First-principles data

According to vdW-DF-cx, Rb2BaCd2Se4 (C2/m) has a calculated direct band gap of 1.366 eV.
According to PBE0-1/3, C4H7BrINTe2 (Cc) (+1% uniaxial strain along [001]) has a calculated direct band gap of 4.064 eV.
At the HSE06 level, Cd5SSeTe3 (R3m) (+4.5% biaxial strain in the (0001) plane) shows a calculated direct band gap of 1.119 eV, a strain energy of 28.17 meV atom⁻¹ and a mean in-plane stress σ∥ (positive = tensile) of 3.136 GPa.
According to PBE0, Cd2Zn2Se3Te (C2) has a calculated direct band gap of 2.405 eV.
According to HSE06+D3, C7H8O2Se (P-1) has a calculated direct band gap of 3.493 eV.
According to B3PW91, NaCaCoH6 (F-43m) has a calculated direct band gap of 4.591 eV.
At the TASK level, InB3P3As (Cm) (at 4 GPa) shows a calculated direct band gap of 0.613 eV.
At the r2SCAN level, NaCu2VS4 (P-42m) shows a calculated direct band gap of 1.315 eV.
According to SCC-DFTB+LJ (tight binding), C38H52N2S2 (P-1) has a calculated direct band gap of 2.118 eV.
According to HSE06@PBE, GeSSe (I212121) has a calculated direct band gap of 2.939 eV.
At the HSE06 level, InLuGe2O7 (C2/m) shows a calculated direct band gap of 4.702 eV and a median energy of optical transitions of 11.43 eV.
According to AK13, PbGe2SSe2 (Imm2) (at 6 GPa) has a calculated direct band gap of 0.447 eV.
At the rSCAN level, beta-V2O5 (P21/m) shows a calculated direct band gap of 1.998 eV. Experimentally, V2O5 (Pmmn) has a smallest direct gap of 2.3 eV (powder, diffuse reflectance).
According to HSE06+D3, C18H4F4N4S4 (P-1) has a calculated direct band gap of 2.300 eV and a direction-averaged hole mass mh (harmonic mean) of 3.039 mₑ.
At the HSE06 level, AgAl3Bi2Se2 (P-4m2) shows a calculated direct band gap of 0.383 eV.
According to GW (G0W0@r2SCAN), BaSrLaBiO6 (Cm) has a calculated direct band gap of 4.125 eV and a median energy of optical transitions of 9.654 eV.
At the GW (G0W0@r2SCAN) level, C11H17NS3 (P1) shows a calculated direct band gap of 5.884 eV.
At the r2SCAN level, ScKSnS4 (Imma) shows a calculated direct band gap of 0.596 eV.
At the PBEsol level, Cd3Al2S5Se (R3) shows a calculated direct band gap of 1.892 eV.
According to r2SCAN+D4, 87R-SiC (R3m) (+2.4% biaxial strain in the (0001) plane) has a calculated direct band gap of 3.468 eV. In experiments on unstrained SiC (3C, F-43m), the smallest direct gap is 6.0 eV (298 K).
According to GW (G0W0@r2SCAN), PbSnCd2Se4 (R3m) has a calculated direct band gap of 0.802 eV.
At the PBEsol+D3 level, InGeO3 (P-31m) shows a calculated direct band gap of 1.613 eV.
At the HLE17 level, C8H4N2 (P21/c) (at 4.5 GPa) shows a calculated direct band gap of 3.059 eV.
According to GW (G0W0@r2SCAN), Li4NiPtSe4 (Cm) has a calculated direct band gap of 1.574 eV.